Simulation summary

Compound & Space group & System & Theory & Remark & Result & experiment \\
\hline
Bi2 Ca1 Li2 Na2 & R-3m & - & DFT-HSE06 & - & computed smallest direct gap 0.895 eV & - \\
Al3 B4 Ga1 N8 & Cm & P atom occupying a N lattice site (site 3 of 8), 1-in-16 replacement & DFT-HSE06 & doubtful: it includes the strain energy of another functional's geometry & energy of substitution 7.43 eV & - \\
Co2 Pt1 & I4$_{1}$/amd & - & PBEsol+SOC & - & D(E) averaged from about 0.4 eV below to about 0.4 eV above E$_{F}$ 1.181 states/eV per atom; largest local spin magnetic moment μ$_{spin}$ 1.733 μ_B; max. abs. orbital moment on a single atom 0.076 μ_B & - \\
Al2 C2 Cr1 Nb3 & P3m1 & In atom occupying an Al lattice site (15-fold site), 1-in-8 replacement & DFT-r2SCAN & - & energy of substitution 0.51 eV & - \\
Bi3Te2Se & P-3m1 & - & B1WC & doubtful & computed largest gap near E$_{F}$ 0.214 eV; computed HOMO-LUMO gap 0.214 eV & - \\
As2 La1 Li3(10-10) surface & P-3m1 & film 11.2 angstroms in thickness & DFT-PBEsol & - & E$_{vac}$ − E$_{CBM}$ 3.62 eV & - \\
Bi1 Ge1 Li1 Te3(11-20) surface & P3m1 & film 4.3 angstroms in thickness & DFT-r2SCAN & - & ionization potential 4.82 eV & - \\
Fe1 Ir5(010) surface & Cm & film 6.8 angstroms in thickness & DFT-PBEsol & - & magnetic moment per atom 0.49 μB per atom & - \\
V2Pd9Bi & P4/mmm & neutral Bi-on-V antisite, 24-atom cell, from the pure elements & SevenNet-l3i5 (machine-learned potential) & - & formation energy 0.43 eV & - \\
Al2 Hg1 Se2 Te2 & P1 & - & DFT-HSE06 & - & electron band mass 0.18 m_0 & - \\
Mg4ZnSn3 & P4/mmm & (110) surface, 9.1 Å film & rev-vdW-DF2 & doubtful: it includes the strain energy of another functional's geometry & surface energy 0.56 J m-2 & - \\
Hf4MoPd3 & P4/mmm & neutral Hf-on-Mo antisite, 32-atom cell & DFT-r2SCAN & - & D(E) averaged from about 0.4 eV below to about 0.4 eV above E$_{F}$ 0.820 states/eV per atom & - \\
Co1 Rh2 W1 & Ama2 & - & DFT-r2SCAN & - & D(E) averaged from about 0.4 eV below to about 0.4 eV above E$_{F}$ 0.568 states/eV per atom; electron spin polarization in an energy window around E$_{F}$ -6.66 %; largest local spin magnetic moment μ$_{spin}$ 1.400 μ_B & - \\
CaMgIn & P4/nmm & (100) surface, 13.4 Å film & DFT-HSE06 & - & computed energy band gap 0.00 eV & - \\
MgLa2SiO6 & R-3 & Cu substituting for Mg, 1 in 7 & MS1 & - & M$_{tot}$ per cell 1 μ_B; largest local spin magnetic moment μ$_{spin}$ 0.699 μ_B & - \\
Ru1 Sn2 & I4/mcm & Rh atom occupying a Ru lattice site, 1-in-8 replacement & r²SCAN+SOC & - & D(E) averaged from about 0.4 eV below to about 0.4 eV above E$_{F}$ 0.572 states/eV per atom & - \\
Ga2 O1 Y6 & Fm-3m & - & WC & - & D(E) averaged from about 0.4 eV below to about 0.4 eV above E$_{F}$ 0.882 states/eV per atom & - \\
C1 Ge9(010) surface & Cm & film 5.8 angstroms in thickness & DFT-PBEsol & - & work function φ 4.81 eV & - \\
Ga1 N5 Sc4 & Immm & - & DFT-HSE06 & - & volume per atom 11.0 A^3/atom & - \\
S4 Sn1 Ti1(010) surface & P2$_{1}$/c & film 9.2 angstroms in thickness & DFT-HSE06 & - & E$_{vac}$ − E$_{CBM}$ 4.82 eV & - \\
Al1 C2 Mo1 Nb2 & P3m1 & neutral Nb vacancy (site 4 of 4), 48-atom supercell, referenced to the pure elements & DFT-r2SCAN & doubtful: the cells may differ in a second way, such as a distortion that only some of them made, so their differences needn't come from the stated change & formation energy 5.11 eV & - \\
Ca2 O7 V2(110) surface & C2/m & film 11.2 angstroms in thickness & DFT-HSE06 & - & computed energy band gap 5.00 eV & bulk Ca2 O7 V2 (P-1): band gap 2.67 eV (powder, UV-visible absorption edge) \\
CuBS2 & I-42d & Sn substituting for B, 1 in 8 & MS1 & doubtful: it includes the strain energy of another functional's geometry & energy of substitution 2.67 eV & - \\
Ba2 Cr1 F1 O3 & P4/nmm & - & DFT-HSE06 & - & computed largest gap near E$_{F}$ 3.489 eV; computed HOMO-LUMO gap 3.489 eV; largest local spin magnetic moment μ$_{spin}$ 2.505 μ_B & - \\